DFT results

Calculations on a neutral interstitial H atom in Ti2Hf3N5 in I4/mmm, tetragonal (50-atom cell, from the pure elements) with HSE06 (remark: doubtful: it includes the strain energy of another functional's geometry) yield a formation energy E_f of 1.80 eV.

With PBEsol, we obtain for a (001) film of Pd4Au3 (about 10 Å thick ({110} on the underlying cubic axes), with Pt for the outermost Pd) an average nearest-neighbor distance of 2.721 angstrom, a vertical distance between the top and bottom atoms of 8.216 angstrom and a nearest-neighbour separation between a substitutional atom and the host film of 2.705 angstrom.

With SevenNet-0 (machine-learned potential), we obtain for Pt replacing Ti (site 1 of 2) in TiBaO3 in C2221, orthorhombic (1 in 6) a ΔE_sub of 7.85 eV.

With PBEsol, we obtain for AlAg3 in C2/c, monoclinic a N(E) within ~0.4 eV of EF of 0.284 states/eV per atom.

Calculations on V6PdPtSi2Ge2 in Pm, monoclinic with r2SCAN yield a heat of formation of -0.37 eV per atom.

With GAM, we obtain for ZnMgSe2 in Pna21, orthorhombic an average ε∞ of 5.406 and a mean long-wavelength refractive index of 2.325.

As measured, undoped Ti6Li2O13 (C2/m) has a band gap of 3.52 eV (powder). With r2SCAN0, we obtain for In replacing Ti (site 2 of 3) in Ti6Li2O13 in C2/m, monoclinic (1 in 12) (remark: doubtful) a theoretical widest band gap in the vicinity of the Fermi level of 3.295 eV.

Calculations on neutral antisite Si on the Co sublattice in CoRuY2Si2 in P-4m2, tetragonal (24-atom cell) with WC yield a N(E) within ~0.4 eV of EF of 0.674 states/eV per atom.

Calculations on the Cu2TlKCl4 (010) surface in I222, orthorhombic (18.4 Å film) with PBEsol yield a valence band maximum below the vacuum level of 5.79 eV.

Calculations on a (001) film of Au2Ni4Si7 (about 8 Å thick, with Pd for the outermost Ni) with LDA yield a N(E) within ~0.2 eV of EF of 0.402 states/eV per atom.

Calculations on NiCa2 in Pnma, orthorhombic with PBEsol yield a lowest q = 0 optical phonon frequency ν_opt (minus sign if imaginary) of 22.37 cm-1.

Calculations on the (010) surface of In2AlAs3 in Imm2 (12.6 Å film) with r2SCAN yield an average nearest-neighbor distance of 2.521 angstrom, a distance between the top and bottom atomic planes of the slab of 10.84 angstrom and a minimum distance between any two atoms of 2.459 angstrom.

Calculations on the RuY6Sb2 (10-10) surface in P-62m, hexagonal (21.1 Å film) with PET-MAD-S 1.6 (machine-learned potential) yield a γ_surf of 0.93 J/m².

With PBEsol, we obtain for CaBiS2Br in C2/m a mh* (harmonic average over directions) of 2.325 mₑ, a GH of 18.61 GPa, a Hill-averaged Young's modulus of 47.34 GPa, a Poisson's ratio from the Hill-averaged bulk and shear moduli of 0.272 and a speed of sound (longitudinal, polycrystalline) of 3.470 km/s.

With HSE06, we obtain for the HgMgS2 (010) surface in Pna21, orthorhombic (4.1 Å film) an average nearest-neighbor distance of 2.397 angstrom, a distance between the top and bottom atomic planes of the slab of 2.440 angstrom and a minimum distance between any two atoms of 2.372 angstrom.

Calculations on the TlO3Cl (11-20) surface in R3m, rhombohedral (11.9 Å film) with HSEsol yield a theoretical band-gap energy of 5.52 eV.

With LDA, we obtain for Ru2Mg2P in P4/mbm, tetragonal a N(E) within ~0.2 eV of EF of 0.325 states/eV per atom.

Calculations on a neutral Ga vacancy (site 3 of 5) in Ba2Ga7Sn in P-4m2 (30-atom cell) with r2SCAN yield a mean outward NN displacement Δr around the defect of 0.166 angstrom and a largest host-atom relaxation distance of 0.195 angstrom.

With PET-OMAD-S+D3(BJ) (machine-learned potential), we obtain for BaNa4As2 in R-3m, rhombohedral a lowest q = 0 optical phonon frequency ν_opt (minus sign if imaginary) of 73.97 cm-1.

With HSE06, we obtain for S substituting for Cl (site 2 of 2) in Fr2AsCl5 in I4mm (1 in 20) a theoretical widest band gap in the vicinity of the Fermi level of 2.457 eV, a theoretical electronic gap between occupied and empty levels of 1.338 eV, a total spin moment ms of the cell of 1 Bohr magnetons and a highest spin moment of any atom of 0.218 Bohr magnetons.

With HSE06, we obtain for Nb2S5 in C2/c, monoclinic a theoretical band-gap energy of 0.90 eV.

Calculations on neutral antisite Ga on the Al sublattice (next to 7 Al and 5 Ga) in Al7Ga5 in C2/m, monoclinic (36-atom cell, Al-rich) with PET-OMAD-S (machine-learned potential) yield a formation energy E_f of -0.04 eV.

Calculations on GaAlTe3 in Cc with PBEsol yield an electron effective mass m* of 0.21 mₑ.

Calculations on the GaPtV (110) surface in I4mm, tetragonal (3.9 Å film) with HSE06 yield a N(E) within ~0.2 eV of EF of 0.647 states/eV per atom.

With vdW-DF-cx, we obtain for Sn2CdZnPb4Te8 in I4/mmm, tetragonal (remark: doubtful) a N(E) within ~0.4 eV of EF of 0.212 states/eV per atom.

With r2SCAN+rVV10, we obtain for the Al2Sr3Ge2 (010) surface in Immm, orthorhombic (9.6 Å film) a N(E) within ~0.2 eV of EF of 0.478 states/eV per atom.

Calculations on the Lu2S2Te (010) surface in Immm, orthorhombic (7.8 Å film) with HISS yield a theoretical Eg^dir of 3.129 eV.

With HSE06, we obtain for the CoPtGe (11-20) surface in P3m1, trigonal (6.1 Å film) (remark: doubtful: it includes the strain energy of another functional's geometry) a γ_surf of 0.80 J/m².

Calculations on a neutral Te monovacancy (site 9 of 10) in Pd3VHfTe10 in P1, triclinic (30-atom cell) with PBEsol yield a mean outward NN displacement Δr around the defect of 0.124 angstrom and a largest host-atom relaxation distance of 0.253 angstrom.

Calculations on a neutral native As interstitial in Al2Ga3InAs6 in P1, triclinic (24-atom cell, from the pure elements) with rSCAN (remark: doubtful: it includes the strain energy of another functional's geometry) yield a formation energy E_f of 3.41 eV.

Calculations on Au3Ca3PSb2 in P-62m, hexagonal with BEEF-vdW yield a heat of formation of -0.71 eV per atom.

With TM, we obtain for Ca2ZnNBi in P4/mmm, tetragonal a N(E) within ~0.4 eV of EF of 0.131 states/eV per atom.